{"compound": "MgB4", "space_group": "Pnma", "method": "vdW-DF-cx", "length of lattice vector a [Å]": 5.456, "b-axis length [Å]": 4.399, "c-axis length [Å]": 7.461, "experimental value": "a = 5.464, b = 4.428, c = 7.472 Å (diffraction, on the paper's own axes)"}